First-principles data

AlBP2 [P3m1, #156] / HSE06@PBE / calculated direct gap E_g,dir 2.107 eV
B1 KF / DFT (PBEsol) / ρ 2.608 g/cm^3 / average distance from each atom to its closest neighbor 2.645 angstrom / a-axis length 5.289 angstrom / average F-site bond length (6 nearest neighbors) 2.645 angstrom [measured: density 2.57 g/cm³, a = 5.33 Å (sodium chloride structure, 298 K)]
wurtzite BeO, pressure: 10 GPa / WC / calculated direct gap E_g,dir 7.920 eV [measured: BeO (P63mc) at ambient pressure: band gap 10.6 eV]
Li2PtAl intermetallic [F-43m, #216] / DFT (PBEsol) / atomic volume 13.5 Å3/atom [measured: volume 13.47 Å³/atom (diffraction)]
B2 YMg [Pm-3m, #221] / MACE-MPA-0 (machine-learned potential) / atomic volume 27.6 Å3/atom [measured: volume 27.37 Å³/atom (diffraction)]
Cs2GeF6 [Fm-3m, #225] / DFT (PBEsol) / atomic volume 19.9 Å3/atom [measured: volume 20.18 Å³/atom (diffraction)]
zinc-blende ZnSe [F-43m, #216], (001) plane strained biaxially by -1% / Stillinger-Weber (force field) / elastic strain energy 1.291 meV per atom / mean in-plane stress σ_∥ (positive = tensile) -0.910 GPa
NbIr3 intermetallic [Pm-3m, #221] / r2SCAN meta-GGA / electronic density of states near the Fermi level (within about 0.2 eV) 0.344 states/eV per atom / average Fermi velocity 6.562 10⁵ m/s / shear modulus (VRH average) 219.4 GPa / modulus of elasticity (Hill average) 541.3 GPa / elastic tensor component C11 560.3 GPa / elastic tensor component C12 227.7 GPa